Computed values

Formula; Space group; System; expt.; Theory; Remark; Result
monoclinic LaVI5O16; #14; r2SCAN-optimized structure; -; HSE06; -; theoretical band gap 3.62 eV
orthorhombic Sr2Bi2O5; #62; -; -; PBE; -; volume 19.7 Å³ per atom
monoclinic potassium lead chloride; #14; -; -; PBE; it relaxed far from the starting structure; "lattice constant a 8.956 Å; lattice constant b 8.219 Å; lattice constant c 12.744 Å; cell angle β 90.36 degrees"
orthorhombic Cs2CdGe3S8; #19; -; volume 28.32 Å³/atom (293 K, diffraction); RPBE; it relaxed far from the starting structure; volume 35.9 Å³ per atom
monoclinic copper oxysulfate; #12; -; a = 9.355, b = 6.312, c = 7.628 Å (monoclinic dolerophanite, C2/m setting, x-ray diffraction, on the paper's own axes); r2SCANh; -; "lattice constant a 9.351 Å; lattice constant b 6.289 Å; lattice constant c 7.642 Å; cell angle β 122.46 degrees"
inverse spinel CuFe2O4; Imma; -; -; HSE06+D3; D3 may have made this false; electronic permittivity 5.47
NiSO4·H2O; C2/c; -; -; RPBE; -; "elastic constant C33 78.4 GPa; elastic constant C44 28.5 GPa; elastic constant C66 32.1 GPa"
chalcopyrite silver aluminium sulfide; #122; -; band gap 3.13 eV (chalcopyrite); revPBE; -; theoretical least direct gap 1.92 eV
orthorhombic cadmium antimonide; #61; -; -; B3LYP; -; "elastic constant C33 58.9 GPa; elastic constant C44 17.6 GPa; elastic constant C66 21.4 GPa"
hexagonal Th7Rh3; #186; -; a = 10.02 Å (D10_2); r2SCAN-L; -; "lattice constant a 10.060 Å; lattice constant c 6.323 Å"
Ba3V2O8; R-3m; -; a = 5.781, c = 21.289 Å (powder X-ray diffraction); vdW-DF2; -; "lattice constant a 5.945 Å; lattice constant c 21.727 Å"
orthorhombic tantalum(V) nitride; -; r2SCAN-optimized structure; -; evGW0; -; theoretical band gap 2.25 eV
2H-molybdenum diselenide; -; -; -; rev-vdW-DF2; -; volume 20.5 Å³ per atom
monoclinic Tl2SnS3; #12; -; -; SCAN; -; "lattice constant a 23.360 Å; lattice constant b 3.864 Å; lattice constant c 7.432 Å; cell angle β 91.95 degrees"
rock-salt hafnium monocarbide; -; -; a = 4.64 Å (powder, X-ray diffraction); r2SCANh; -; lattice constant a 4.640 Å
Ba2In2Se5; Pbca; -; -; MS2; -; formation energy -1.34 eV per atom
chalcopyrite cadmium germanium arsenide; #122; -; -; r2SCAN+rVV10, at 300 K with vibrations; -; volume 25.1 Å³ per atom
hexagonal CsTi3Bi5; #191; -; -; AM05; -; bulk modulus 23 GPa
rhombohedral Sr3Cr2O8; #166; -; Sr3Cr2O8 (monoclinic, orbitally ordered, C2/c): saturation moment per atom 0.1515 μB (single crystal, in a saturating field, 1.5 K, pulsed high-field magnetisation); r2SCAN+U; -; magnetic moment 0.15 μB per atom
C14 TiMn2; -; -; formation enthalpy -86.75 kJ/mol (298 K, drop calorimetry); r2SCAN+D4; -; formation energy -0.14 eV per atom
monoclinic NaBa2Cu3S5; #12; -; volume 21.12 Å³/atom (150 K, diffraction); PBE; -; volume 21.7 Å³ per atom
malayaite (CaSnSiO5); -; -; -; PBE; -; electronic permittivity 3.47
triclinic KSbSe2; #2; -; volume 30.48 Å³/atom (diffraction); r²SCAN; -; volume 31.6 Å³ per atom
CaTi2O4-type magnesium chromite; -; -; bulk modulus 185.4 GPa (with its pressure derivative fixed at 4, by x-ray diffraction under pressure); vdW-DF3-opt2; -; bulk modulus 195 GPa
monoclinic dithallium tritelluride; #9; geometry optimized at the r²SCAN+rVV10 level; Tl2Te3 (C2/c): band gap 0.68 eV; HISS; -; theoretical band gap 0.84 eV
ZrSi2; Cmcm; -; a = 3.72, b = 14.76, c = 3.67 Å (diffraction, on the paper's own axes); revTPSS; -; "lattice constant a 3.682 Å; lattice constant b 14.580 Å; lattice constant c 3.661 Å"
monoclinic KSb5S8; #7; -; -; r2SCAN+D4; -; "lattice constant a 8.228 Å; lattice constant b 19.483 Å; lattice constant c 12.138 Å; cell angle β 131.32 degrees"
cubic europium difluoride; -; -; -; B3LYP; in its own antiferromagnetic order; magnetic moment 0.00 μB per atom
orthorhombic Cs2CdGe3Se8; #19; -; band gap 2.49 eV (orthorhombic); r2SCAN-L; -; theoretical least direct gap 1.76 eV
hexagonal hafnium diboride; -; -; -; vdW-DF3-opt2; -; "elastic constant C33 458 GPa; elastic constant C44 267 GPa; elastic constant C66 267 GPa"
hexagonal CeCo3B2; #191; -; volume 11.23 Å³/atom (diffraction); rev-vdW-DF2; -; volume 10.9 Å³ per atom
Heusler Pd2ZrIn; -; -; -; MS2; -; formation energy -0.73 eV per atom